{"formula": "barium carbonate", "sg": "No. 160", "xc": "MACE-MPA-0 (machine-learned potential)", "remark": "without LO-TO splitting", "top zone-centre optical mode [cm-1]": 1378, "experiment": "BaCO3 (Pnma): highest zone-centre phonon = 1520 cm⁻¹ (unpolarised Raman)"}
{"formula": "ordered Ge₀.₇₅Si₀.₂₅", "sg": "No. 115", "case": "ε_biax = -1% in the (100) plane", "xc": "DFT (PBEsol)", "remark": "without LO-TO splitting", "top zone-centre optical mode [cm-1]": 402}
{"formula": "scandium gallium nitride (ScGa₂N₃)", "sg": "No. 44", "xc": "MACE-MPA-0+D3(BJ) (machine-learned potential)", "remark": "without LO-TO splitting", "top zone-centre optical mode [cm-1]": 613}
{"formula": "lead mercury selenide (PbHgSe₂)", "case": "2D sheet, biaxial in-plane strain ε = +0.75%", "xc": "DFT (PBEsol)", "remark": "without LO-TO splitting", "top zone-centre optical mode [cm-1]": 164}
{"formula": "TlSe-type thallium indium selenide", "xc": "optB88-vdW", "remark": "without LO-TO splitting", "top zone-centre optical mode [cm-1]": 219}
{"formula": "LaSc intermetallic", "sg": "No. 123", "case": "ε_biax = +2% in the (001) plane", "xc": "optB88-vdW", "remark": "without LO-TO splitting", "top zone-centre optical mode [cm-1]": 154}
{"formula": "titanium orthosilicate", "sg": "No. 31", "xc": "rigid-ion Morse (force field)", "remark": "without LO-TO splitting", "top zone-centre optical mode [cm-1]": 956}
{"formula": "ordered AlAs₀.₅Sb₀.₅", "sg": "No. 156", "case": "ε_biax = -1% in the (0001) plane", "xc": "PET-OMAD-S (machine-learned potential)", "remark": "without LO-TO splitting", "top zone-centre optical mode [cm-1]": 350}
{"formula": "ordered Y₃Sc₀.₅Ga₀.₅N₄", "sg": "No. 12", "xc": "PET-OMat-S+D3(BJ) (machine-learned potential)", "remark": "without LO-TO splitting", "top zone-centre optical mode [cm-1]": 588}
{"formula": "Na₂SiBrI₅", "sg": "No. 107", "xc": "r2SCAN meta-GGA", "remark": "without LO-TO splitting", "top zone-centre optical mode [cm-1]": 336}
{"formula": "alpha-cobalt metal", "xc": "SevenNet-l3i5 (machine-learned potential)", "remark": "without LO-TO splitting", "top zone-centre optical mode [cm-1]": 235}
{"formula": "zincblende copper monobromide", "case": "ε_biax = +2% in the (111) plane", "xc": "PET-MAD-S 1.6 (machine-learned potential)", "remark": "without LO-TO splitting", "top zone-centre optical mode [cm-1]": 129, "experiment": "unstrained CuBr (F-43m): highest zone-centre phonon = 138 cm⁻¹ (single crystal, 80 K, Raman)"}
{"formula": "In₄BP₃Sb₂", "sg": "No. 160", "xc": "PET-OMat-S (machine-learned potential)", "remark": "without LO-TO splitting", "top zone-centre optical mode [cm-1]": 498}
{"formula": "vanadium molybdenum nitride (VMoN₂)", "sg": "No. 187", "case": "(0001)-plane biaxial strain: +2%, cell clamped out of plane", "xc": "DFT (PBEsol)", "remark": "without LO-TO splitting", "top zone-centre optical mode [cm-1]": 604}
{"formula": "silicon(IV) selenide", "sg": "No. 122", "xc": "PET-OMat-S+D3(BJ) (machine-learned potential)", "remark": "without LO-TO splitting", "top zone-centre optical mode [cm-1]": 440, "experiment": "SiSe2 (bulk chain structure of edge-sharing tetrahedra, Ibam): highest zone-centre phonon = 515 cm⁻¹ (Raman)"}
{"formula": "yttrium aluminum nitride (Y₄AlN₅)", "sg": "No. 166", "xc": "MACE-MPA-0 (machine-learned potential)", "remark": "without LO-TO splitting", "top zone-centre optical mode [cm-1]": 579}